{"compound": "Cl₃HMn", "system": "copper substituting for manganese in a sheet, 1 out of 6", "method": "DFT-PBEsol", "remark": "not the ground state", "substitution energy [eV]": 1.6}
{"compound": "BaGa₄O₈Sr", "space_group": "No. 44", "method": "DD-PBE0", "computed widest gap near the Fermi level [eV]": 6.231, "computed gap between filled and empty levels [eV]": 6.231}
{"compound": "FHMgO", "space_group": "No. 62", "system": "selenium substituting for oxygen, 1 out of 8", "method": "DFT (LDA)", "remark": "doubtful: it includes the strain energy of another functional's geometry", "substitution energy [eV]": 5.7}
{"compound": "gallium orthotantalate (GaTaO₄)", "space_group": "No. 109", "system": "neutral oxygen vacancy (next to 2 Ga and 1 Ta), cell size N_atoms = 48", "method": "RS-DDH", "computed widest gap near the Fermi level [eV]": 3.318, "computed gap between filled and empty levels [eV]": 3.318, "experimental value": "undoped GaTaO4 (P2/c): band gap 4.61 eV (powder, diffuse reflectance)"}
{"compound": "BiOsSe", "space_group": "No. 14", "system": "(010) surface, d_slab = 16.0 Å", "method": "DFT-PBEsol", "surface energy [J/m2]": 1.1}
{"compound": "CaS₅Sn₂", "space_group": "No. 59", "system": "neutral native tin interstitial, 32-atom simulation cell, with respect to the elemental phases", "method": "PBEsol+D3(BJ)", "remark": "doubtful: it includes the strain energy of another functional's geometry", "defect formation energy [eV]": -1.1}
{"compound": "ordered Ta₀.₈Nb₀.₂", "space_group": "No. 87", "system": "(001) surface, d_slab = 9.8 Å", "method": "r2SCAN+SOC", "work function [eV]": 3.7}
{"compound": "AgScSn", "space_group": "No. 187", "method": "DFT-r2SCAN", "reflectance at 589 nm [%]": 52.26, "refractive index at 589 nm": 3.505, "extinction coefficient at 589 nm": 3.012, "refractive index at 193 nm": 1.062, "extinction coefficient at 193 nm": 2.240}
{"compound": "Ti3Ru3Ni2Al2", "space_group": "Amm2", "system": "(010) surface, 8.3 Å film", "method": "DFT-r2SCAN", "surface energy [J/m2]": 2.3}
{"compound": "KMoRb₂Se₄", "space_group": "No. 121", "method": "DFT-r2SCAN", "volume [Å³/atom]": 34}
{"compound": "MoNbTa₆", "space_group": "No. 65", "system": "tungsten substituting for molybdenum, 1 out of 4", "method": "DFT-r2SCAN", "lattice constant a [Å]": 6.603, "lattice constant b [Å]": 9.298, "lattice constant c [Å]": 4.617, "mean distance from the doped site to its 8 nearest neighbours [Å]": 2.837, "change in volume per atom [%]": 0.028}
{"compound": "CaGeSr", "space_group": "No. 129", "method": "DFT-r2SCAN", "mean electron mass [m_e]": 0.37}
{"compound": "HfZr4Zn5", "space_group": "P4/mmm", "system": "(110) surface, 4.6 Å film", "method": "DFT-HSE06", "density of states within about 0.2 eV of the Fermi level [states/eV per atom]": 0.529}
{"compound": "ordered ZrSe₀.₅Te₁.₅", "space_group": "No. 6", "system": "two-dimensional structure, layer number N = 1", "method": "rev-vdW-DF2", "work function [eV]": 5.0}
{"compound": "LiAgPb2Cl6", "space_group": "R3", "system": "neutral O interstitial, 40-atom cell, from the pure elements", "method": "DFT-PBEsol", "defect formation energy [eV]": 0.8}
{"compound": "LaYPt4Ni6", "space_group": "Immm", "method": "DFT-r2SCAN", "computed band gap [eV]": 0.0}
{"compound": "silver orthoarsenate (Ag₃AsO₄)", "space_group": "No. 161", "method": "DFT-PBEsol", "bulk modulus [GPa]": 71}
{"compound": "SrAu2SnS4", "space_group": "I222", "method": "DFT-r2SCAN", "remark": "doubtful: two programs disagree under PBEsol", "computed band gap [eV]": 1.3}
{"compound": "Sc2FeAu", "space_group": "P4/mmm", "method": "DFT-HSE06", "density of states within about 0.4 eV of the Fermi level [states/eV per atom]": 0.370}
{"compound": "AuSb₂Sn", "space_group": "No. 122", "system": "neutral antimony vacancy, cell size N_atoms = 32", "method": "DFT-r2SCAN", "mean outward shift of the defect site's first shell of neighbours [Å]": -0.892, "largest shift of a host atom [Å]": 1.119}
{"compound": "Ni2PdCd4", "space_group": "I4/mmm", "method": "DFT-r2SCAN", "volume [Å³/atom]": 16}
{"compound": "Ni₇Pt₃", "space_group": "No. 25", "system": "(110) surface, d_slab = 8.4 Å", "method": "DFT (LDA)", "density of states within about 0.2 eV of the Fermi level [states/eV per atom]": 1.817, "spin polarisation near the Fermi level [%]": -64.15, "largest spin moment on one atom [μB]": 0.776}
{"compound": "Mg4CdTe5", "space_group": "Cm", "system": "neutral Mg vacancy (site 4 of 4), 30-atom cell", "method": "PBEsol+D3", "computed widest gap near the Fermi level [eV]": 1.528, "computed gap between filled and empty levels [eV]": 0.000}
{"compound": "C₂SiTi", "space_group": "No. 26", "system": "(010) surface, d_slab = 11.9 Å", "method": "SCAN", "computed smallest direct gap [eV]": 0.572}
{"compound": "rubidium bisulfide (RbHS)", "space_group": "No. 11", "system": "neutral hydrogen vacancy, cell size N_atoms = 36", "method": "DFT (LDA)", "net spin moment of the cell [μB]": 1, "largest spin moment on one atom [μB]": 0.802}
{"compound": "BrCoS", "space_group": "No. 12", "system": "two-dimensional structure, layer number N = 1", "method": "DFT (LDA)", "ionization energy [eV]": 5.7}
{"compound": "CuHf₂InO₆", "space_group": "No. 146", "system": "neutral native hafnium interstitial, 70-atom simulation cell, with respect to the elemental phases", "method": "PET-OMat-S+D3(BJ) (machine-learned potential)", "defect formation energy [eV]": 0.0}
{"compound": "HNSr", "space_group": "No. 63", "system": "(110) surface, d_slab = 12.0 Å", "method": "DFT (LDA)", "computed band gap [eV]": 1.1}
{"compound": "Al₃Au₈La₃", "space_group": "No. 2", "system": "neutral lanthanum vacancy (8-fold site), 28-atom simulation cell, with respect to the elemental phases", "method": "vdW-DF2", "remark": "doubtful: it includes the strain energy of another functional's geometry", "defect formation energy [eV]": 2.4}
{"compound": "GaKSe₂", "space_group": "No. 15", "method": "DFT-HSE06", "computed band gap [eV]": 3.4}
{"compound": "MoTe2", "system": "sheet", "method": "MS0", "electron affinity [eV]": 3.7}
{"compound": "ordered GaP₀.₇₅As₀.₂₅", "space_group": "No. 9", "system": "nitrogen substituting for phosphorus (site 1 of 3), 1 out of 12", "method": "DFT-r2SCAN", "lattice constant a [Å]": 7.684, "lattice constant b [Å]": 13.31, "lattice constant c [Å]": 7.394, "mean distance from the doped site to its 4 nearest neighbours [Å]": 2.084, "change in volume per atom [%]": -3.123}